TaNb2N3 (Amm2, No. 38) by DFT (PBEsol) => lattice constant a 2.862 Å, lattice constant b 2.931 Å, lattice constant c 15.23 Å, density 10.62 g/cm³, mean distance to the nearest neighbour 2.210 Å, shortest distance from N to its first shell of neighbours 2.201 Å
Ba2ZrTiO6 (Fm-3m), +1% biaxial strain in the (001) plane by GW (G0W0 from PBE) => calculated band gap 3.70 eV; vs lab value: unstrained Ba2ZrTiO6 (alloy, Pm-3m): band gap 3.3 eV (diffuse reflectance)
Ga3V3N8 (P-6) by PET-OMAD-S (machine-learned potential) => elastic constant C44 35.02 GPa, Poisson's ratio (Hill average) 0.379, longitudinal speed of sound in a polycrystal 6.962 km/s, transverse speed of sound in a polycrystal 3.073 km/s, elastic Debye temperature 441.2 K
Sc3GaAl2N6 (Amm2, No. 38), +2.4% (100) biaxial strain, out-of-plane dimension fixed by LAK => calculated band gap 2.12 eV
B1 magnesium oxide, under uniaxial strain of +3% in the [111] direction by B3LYP => calculated smallest direct gap 6.334 eV; vs lab value: unstrained MgO (Fm-3m): band gap 7.83 eV
Cd4Hg2S3Se3 (P3m1, No. 156) by PET-OMat-S (machine-learned potential) => shear modulus (Hill average) 15.41 GPa, Young's modulus (Hill average) 41.69 GPa, elastic constant C11 68.27 GPa, elastic constant C12 39.49 GPa, elastic constant C13 32.60 GPa, elastic constant C33 78.99 GPa
ScPb2TaO6 (Amm2, No. 38) by rev-vdW-DF2 (remark: doubtful) => mean electron mass 0.80 m_e
PtAu (P-6m2, No. 187) by PET-OMAD-S (machine-learned potential) (remark: without LO-TO splitting) => top optical phonon 164 cm-1
HfTaC2 (P4/mmm, No. 123) by DFT (PBEsol) => density of states within about 0.2 eV of the Fermi level 0.268 states/eV per atom, mean Fermi velocity 7.915 10⁵ m/s, shear modulus (Hill average) 222.7 GPa, Young's modulus (Hill average) 535.9 GPa, elastic constant C11 578.6 GPa, elastic constant C12 200.9 GPa; vs lab value: HfTaC2 (alloy, Fm-3m): Young's modulus 549 GPa (95.7% dense)
zirconium germanate (P2_1, No. 4) by SevenNet-0 (machine-learned potential) (remark: doubtful: it relaxed to a cell whose proportions differ from the given one's by over 8%) => shear modulus (Hill average) 69.64 GPa, Young's modulus (Hill average) 185.5 GPa, Poisson's ratio (Hill average) 0.332, longitudinal speed of sound in a polycrystal 7.020 km/s, transverse speed of sound in a polycrystal 3.522 km/s, elastic Debye temperature 525.1 K
HfTiZr2O8 (I-42m, No. 121) by GW (G0W0 from PBE) => calculated band gap 5.35 eV
TlAu7O4 (C2/m, No. 12) by SevenNet-l3i5 (machine-learned potential) (remark: without LO-TO splitting) => top optical phonon 598 cm-1
Sc2OSeTe (P1, No. 1) by DFT (PBEsol) => density of states within about 0.4 eV of the Fermi level 0.146 states/eV per atom, energy relative to the R3m order 5.366 meV/atom
Mn2PtPd (Pmmm, No. 47) by PET-OMat-S (machine-learned potential) (remark: doubtful: it relaxed to a cell whose proportions differ from the given one's by over 8%) => shear modulus (Hill average) 50.33 GPa, Young's modulus (Hill average) 132.6 GPa
Mg2SbTe2 (P6_3/mmc, No. 194) by r²SCAN+D3(BJ) => energy of formation -0.34 eV/atom
CsRbSnBr2Cl4 (I-4m2), +4.5% shear strain between [100] and [001] by HSE06@PBE => calculated band gap 3.17 eV